Calculated properties

Pd7Se2 (P21/c) was studied in r²SCAN, where its density of states within about 0.4 eV of the Fermi level equals 0.520 states/eV per atom.
Within TPSS, Al at the Si position (AlSi) (site 5 of 7) in monoclinic Co3Pt5GeSi7 (Pm, No. 6) (7.14% Al-doped) is found to have a density of states within about 0.4 eV of the Fermi level of 0.243 states/eV per atom.
Al substituting for Si (site 1 of 4) in GeSi4C4Sn (Cm) (1 in 12) was studied in GGA-PBE, where its density of states within about 0.4 eV of the Fermi level equals 0.059 states/eV per atom.
Within GGA-PBE, Sn at the Li position (SnLi) (site 1 of 2) in orthorhombic Li3Mg3Ag2 (Amm2, No. 38) (1 of 12 replaced) is found to have a density of states within about 0.4 eV of the Fermi level of 0.351 states/eV per atom.
A neutral Ge monovacancy (VGe) (next to 2 Ge, 4 Si, 4 Ti and 2 W) in orthorhombic WTiSiGe (Pmm2, No. 25) (calculated in a cell of 32 atoms) was studied in r²SCAN, where its density of states within about 0.4 eV of the Fermi level equals 0.488 states/eV per atom.
A neutral native O interstitial (O_i) in orthorhombic VNbO4 (Imm2, No. 44) (calculated in a cell of 24 atoms) was studied in LDA, where its density of states within about 0.4 eV of the Fermi level equals 0.381 states/eV per atom, its spin polarisation near the Fermi level equals 63.98 %, its net spin moment of the cell equals 5.659 μB and its largest spin moment on one atom equals 1.276 μB.
In at the Si position (InSi) in tetragonal YFe2Si2 (I4/mmm, No. 139) (1 of 10 replaced) was studied in LDA, where its density of states within about 0.4 eV of the Fermi level equals 0.933 states/eV per atom, its net spin moment of the cell equals 0.000 μB and its largest spin moment on one atom equals 0.000 μB.
Within GGA-PBE, O at the N position (ON) in trigonal HfMoCN (P3m1, No. 156) (1 of 9 replaced) is found to have a density of states within about 0.4 eV of the Fermi level of 0.368 states/eV per atom.
trigonal Si3CGe2 (P3m1, No. 156) was studied in GGA-PBE, where its density of states within about 0.4 eV of the Fermi level equals 0.130 states/eV per atom.
Within r²SCAN, Ag at the Cu position (AgCu) in cubic LiBeIrCu (F-43m, No. 216) (1 of 8 replaced) is found to have a density of states within about 0.4 eV of the Fermi level of 0.248 states/eV per atom.
Within GGA-PBE, Zn at the Ge position (ZnGe) (site 2 of 2) in orthorhombic Mn3Co3Ge2 (Amm2, No. 38) (12.5% Zn-doped) is found to have a density of states within about 0.4 eV of the Fermi level of 1.151 states/eV per atom, a spin polarisation near the Fermi level of -16.65 %, a net spin moment of the cell of 35.43 μB and a largest spin moment on one atom of 2.006 μB.
Within GGA-PBEsol, P at the As position (P_As) (next to 2 As, 2 Cr and 4 V) in orthorhombic VCrAs2 (Pmc2_1, No. 26) (12.5% P-doped) is found to have a density of states within about 0.4 eV of the Fermi level of 0.794 states/eV per atom.
Within LDA, Fe substituting for Cu in Cu (Fm-3m) (1 in 27) (remark: doubtful) is found to have a density of states within about 0.4 eV of the Fermi level of 0.423 states/eV per atom.
cubic Li2LuIn (Fm-3m, No. 225) was studied in optB88-vdW, where its density of states within about 0.4 eV of the Fermi level equals 0.246 states/eV per atom.
Within r²SCAN, cubic ordered Nb3Al0.5Ga0.5 (Pm-3, No. 200) is found to have a density of states within about 0.4 eV of the Fermi level of 1.179 states/eV per atom.
Within GGA-PBEsol, an isolated sheet of hafnium(IV) telluride is found to have a density of states within about 0.4 eV of the Fermi level of 0.225 states/eV per atom.
Within GGA-PBEsol, FeCu (P4/mmm) is found to have a density of states within about 0.4 eV of the Fermi level of 0.860 states/eV per atom, a spin polarisation near the Fermi level of -52.46 %, a shear modulus (Hill average) of 58.97 GPa, a Young's modulus (Hill average) of 158.2 GPa, a largest spin moment on one atom of 2.470 μB and a Poisson's ratio (Hill average) of 0.341. In the lab, Fe0.5Cu0.5 (alloy, Fm-3m) shows an ordered moment of 2.35 μB (for Fe, low-temperature saturation magnetization).
Ti at the Ta position (TiTa) in orthorhombic Ta2NbGe6 (C222, No. 21) (1 of 8 replaced) was studied in GGA-PBEsol, where its density of states within about 0.4 eV of the Fermi level equals 0.343 states/eV per atom.
Within r²SCAN, rhombohedral ZrTiNO (R3m, No. 160) is found to have a density of states within about 0.4 eV of the Fermi level of 0.397 states/eV per atom.
A neutral Sn vacancy (site 1 of 2) in Ag11CuSn4 (Fmm2) (32-atom cell) was studied in LDA, where its density of states within about 0.4 eV of the Fermi level equals 0.273 states/eV per atom.
Within GGA-PBE, Ga4P3N (P-43m) (remark: doubtful) is found to have a density of states within about 0.4 eV of the Fermi level of 0.041 states/eV per atom.
trigonal HfNb2CN2 (P-3m1, No. 164) was studied in optB86b-vdW, where its density of states within about 0.4 eV of the Fermi level equals 0.362 states/eV per atom.
Within GGA-PBEsol, a neutral Te vacancy (next to 3 Sn) in TiSnS2Te2 (P3m1) (24-atom cell) (remark: doubtful) is found to have a density of states within about 0.4 eV of the Fermi level of 0.465 states/eV per atom.
Cu at the Si position (Cu_Si) (next to 5 Si, 3 Ti and 2 V) in monoclinic Ti2V2GeSi7 (C2, No. 5) (14.3% Cu-doped) was studied in GGA-PBEsol, where its density of states within about 0.4 eV of the Fermi level equals 0.529 states/eV per atom.
Pt2Si (I4/mmm) was studied in GGA-PBE, where its density of states within about 0.4 eV of the Fermi level equals 0.282 states/eV per atom.
Within GGA-PBEsol, a neutral Pt monovacancy (VPt) in orthorhombic Ru3Pt (Imm2, No. 44) (calculated in a cell of 36 atoms) is found to have a density of states within about 0.4 eV of the Fermi level of 1.064 states/eV per atom.
P at the S position (PS) (site 4 of 4) in triclinic Sn2S2SeTe (P1, No. 1) (1 of 8 replaced) was studied in r²SCAN+D3(BJ), where its density of states within about 0.4 eV of the Fermi level equals 0.239 states/eV per atom.
Within r²SCAN, rhombohedral CrTiN2 (R-3m, No. 166) is found to have a density of states within about 0.4 eV of the Fermi level of 0.258 states/eV per atom, a spin polarisation near the Fermi level of -63.91 % and a largest spin moment on one atom of 2.229 μB.
Within LDA, orthorhombic HgIrO3 (Cmcm, No. 63) (remark: doubtful) is found to have a density of states within about 0.4 eV of the Fermi level of 0.626 states/eV per atom.
Within LDA, Cl at the Se position (ClSe) (6-fold site) in trigonal Bi2Se (P-3m1, No. 164) (1 of 12 replaced) is found to have a density of states within about 0.4 eV of the Fermi level of 0.502 states/eV per atom.
A neutral Ag monovacancy (VAg) in rhombohedral AgAl (R-3m, No. 166) (calculated in a cell of 32 atoms) was studied in LDA+SOC, where its density of states within about 0.4 eV of the Fermi level equals 0.355 states/eV per atom.
B at the N position (BN) (site 1 of 6) in monoclinic ordered Hf0.5Zr0.5N (Pm, No. 6) (1 of 12 replaced) was studied in GGA-PBEsol, where its density of states within about 0.4 eV of the Fermi level equals 0.294 states/eV per atom.